Compound	Symmetry	System	Theory	Remark	Result	experimental value
K3TaNb2O9	Pm	neutral O vacancy (site 7 of 9), 30-atom cell	hybrid DFT (HSE06)	doubtful: the moment doesn't fit the electron count, so bands are partly filled on this k-mesh	calculated widest gap near the Fermi level 2.549 eV; calculated gap between filled and empty levels 0.000 eV; net spin moment of the cell 1.5 μB; largest spin moment on one atom 0.311 μB	-
orthorhombic Bi2Se2ICl	Pmn21, no. 31	-	MACE-MPA-0 (machine-learned potential)	-	volume 36.2 Å³ per atom	-
monoclinic SrMgP2O7	C2, no. 5	-	DFT (r2SCAN)	-	energy of formation -2.90 eV per atom	-
tetragonal MnPd5As	P4/mmm, no. 123	-	MS-B86bl	-	density of states within about 0.4 eV of the Fermi level 0.352 states/eV per atom; spin polarisation near the Fermi level 27.52 %; largest spin moment on one atom 4.173 μB	-
monoclinic HfPtSe2Te2	Cm, no. 8	-	rVV10	-	volume 26.6 Å³ per atom	-
orthorhombic Bi2O2S (001) surface	Pnnm, no. 58	5.7 Å thin film	hybrid DFT (HSE06)	-	calculated smallest direct gap 0.983 eV	-
Cd4HgTe5	Cm	(010) surface, 9.2 Å film	hybrid DFT (HSE06)	-	ionization potential 5.69 eV	-
Y4RuCu3	P4/mmm	(110) surface, 9.6 Å film	DFT-PBEsol	-	surface energy 1.26 J/m²	-
rhombohedral TlIO3	R3m, no. 160	neutral iodine antisite on the thallium site, supercell of 45 atoms	AM05	-	calculated widest gap near the Fermi level 2.186 eV; calculated gap between filled and empty levels 0.204 eV	-
orthorhombic TiTa2NbCo8	Pmm2, no. 25	neutral titanium antisite on the tantalum site (next to 12 Co, 2 Ta and 2 Ti), supercell of 24 atoms	r2SCAN+rVV10	doubtful	density of states within about 0.4 eV of the Fermi level 1.077 states/eV per atom; spin polarisation near the Fermi level -4.05 %; net spin moment of the cell 22.11 μB; largest spin moment on one atom 1.579 μB	-
tetragonal ZrPd5Ga	P4/mmm, no. 123	neutral vacant palladium site (12-fold site), supercell of 28 atoms	revTPSS	-	density of states within about 0.4 eV of the Fermi level 0.204 states/eV per atom	-
CaPb4S5	I4/m	Al substituting for Pb, 1 in 12	r2SCAN+SOC	doubtful: it includes the strain energy of another functional's geometry	substitution energy -0.22 eV	-
orthorhombic NaAgN2O4 (010) surface	Fdd2, no. 43	8.3 Å thin film	hybrid DFT (HSE06)	-	calculated band gap 4.16 eV	-
monoclinic Ba2MgB2S6 (100) surface	C2/m, no. 12	14.9 Å thin film	hybrid DFT (HSE06)	-	surface energy 0.41 J/m²	-
4H-ZnS	P63mc, no. 186	substitutional platinum on the zinc site (site 1 of 2), 1 of 16 replaced	DFT-PBEsol	doubtful	net spin moment of the cell 0.200 μB; largest spin moment on one atom 0.071 μB	-
cubic CaLaZnIn (110) surface	F-43m, no. 216	8.0 Å thin film	r2SCAN+SOC	-	work function 3.42 eV	-
monoclinic Pb4SnSTe4	Cm, no. 8	substitutional antimony on the tellurium site (site 4 of 4), 1 of 12 replaced	r2SCAN+rVV10	-	lattice constant a 7.770 Å; lattice constant b 4.508 Å; lattice constant c 18.43 Å; mean distance from the doped site to its 6 nearest neighbours 3.070 Å; change in volume per atom -0.048 %	-
rhombohedral NiSe	R-3m, no. 166	sheet, layer count 4	rVV10	-	calculated band gap 0.00 eV	-
HfNb2Cr2N5	R3m	Co substituting for Cr (site 1 of 2), 1 in 8	PET-OMat-S (machine-learned potential)	-	substitution energy 1.61 eV	-
tetragonal NbPd5Al	P4/mmm, no. 123	neutral vacant aluminum site, vs. pure elements, 28 atoms/cell	SevenNet-0 (machine-learned potential)	-	defect formation energy 2.79 eV	-
orthorhombic Nb3AgHg	Fmm2, no. 42	-	DFT-PBEsol	-	transverse speed of sound in a polycrystal 2.287 km/s; elastic Debye temperature 292.5 K	-
InGa6P2N2Sb3	Cm	-	DFT (r2SCAN)	doubtful: the cell and its end members may not have kept one structure	energy of mixing from InGa6P4Sb3 and InGa6N4Sb3 in the Cm structure 50.17 meV/atom	-
orthorhombic HfNb3C4	Cmmm, no. 65	substitutional scandium on the niobium site (site 1 of 2), 1 of 12 replaced	DFT-PBEsol	-	density of states within about 0.4 eV of the Fermi level 0.314 states/eV per atom	-
Tm2Si2O7	C2/m	-	DFT-PBEsol	not the ground state	volume 12.7 Å³ per atom	volume = 12.69 Å³/atom (293 K, diffraction)
tetragonal CsK3Ag4F12	P422, no. 89	-	SevenNet-l3i5 (machine-learned potential)	-	energy of formation -1.91 eV per atom	-
monoclinic Mo5S6Se4	Cm, no. 8	sheet, 1 layer thick	PET-MAD-S 1.6+D3(BJ) (machine-learned potential)	-	energy of formation -0.86 eV per atom	-
Ni2CuGe4	R-3m	(0001) surface, 16.2 Å film	SevenNet-0 (machine-learned potential)	-	surface energy 0.63 J/m²	-
tetragonal Mg5Hf3 (110) surface	P4/mmm, no. 123	11.0 Å thin film	MS0	doubtful: it includes the strain energy of another functional's geometry	surface energy 1.20 J/m²	-
hexagonal Ca3Mg3In2Ga	P-62m, no. 189	-	PET-OMat-S (machine-learned potential)	-	lowest optical phonon at the zone centre (negative if imaginary) 80.07 cm⁻¹	-
rhombohedral HgZn5Te6	R3, no. 146	neutral vacant zinc site (site 1 of 3), vs. pure elements, 24 atoms/cell	DFT (r2SCAN)	-	defect formation energy 2.58 eV	-
rhombohedral BaIrGa2 (11-20) surface	R-3m, no. 166	4.3 Å thin film	DFT (r2SCAN)	-	surface energy 0.82 J/m²	-
hexagonal HfTa2Nb3N6	P-6m2, no. 187	substitutional zirconium on the tantalum site, 1 of 8 replaced	r2SCAN+D3(BJ)	-	density of states within about 0.4 eV of the Fermi level 0.221 states/eV per atom	-